First-principles data

crystal, space group, system, experiment, theory, remark, E_f [eV atom⁻¹]
GeTiO4, P-421m, -, -, DFT (LDA), doubtful: it includes the strain energy of another functional's geometry, -2.70
In2Te3, R-3m, "sheet, 1 layer", -, DFT (LDA), doubtful: it includes the strain energy of another functional's geometry, -0.17
Bi3Fe4V4Sb, P-43m, -, -, SevenNet-0 (machine-learned potential), -, 0.17
MnZnCl4, C2/m, -, -, vdW-DF, doubtful: it includes the strain energy of another functional's geometry, -1.44
HfTiO4, P-421m, -, "HfTiO4 (orthorhombic alpha-PbO2 type, disordered, Pbcn): formation enthalpy = -2034 kJ/mol (powder, 298 K, oxide-melt solution calorimetry with tabulated oxide enthalpies)", SevenNet-0 (machine-learned potential), -, -3.30
Zn5CdTeS2Se3, Cm, -, -, DFT (LDA), -, -0.63
PtFeSi2, P21, -, -, PET-OMat-S (machine-learned potential), -, -0.43
Sc2YN3, Cmcm, -, -, MACE-MPA-0 (machine-learned potential), -, -1.83
MoTaO4, Pm, -, -, rSCAN, doubtful: it includes the strain energy of another functional's geometry, -2.27
TiMoSi4, F222, -, -, SevenNet-l3i5 (machine-learned potential), -, -0.54
TlAgSe, Pnma, -, "formation enthalpy = -74.3 kJ/mol (298 K, EMF)", DFT (LDA), doubtful: it includes the strain energy of another functional's geometry, -0.15
C14 Al2Hf, P63/mmc, -, -, PET-OMat-S (machine-learned potential), -, -0.44
GeSi2C2Sn, Cm, -, -, MS2, doubtful: it includes the strain energy of another functional's geometry, 0.46
rhombohedral Al4C3, R-3m, -, formation enthalpy = -0.31904 eV/atom (298 K), DFT-PBEsol, doubtful: it includes the strain energy of another functional's geometry, -0.11
GaAlIn6P8, Pm, -, -, PBE+D4, doubtful: it includes the strain energy of another functional's geometry, -0.23
Al2In3P4As, R3m, -, -, DFT (LDA), -, -0.33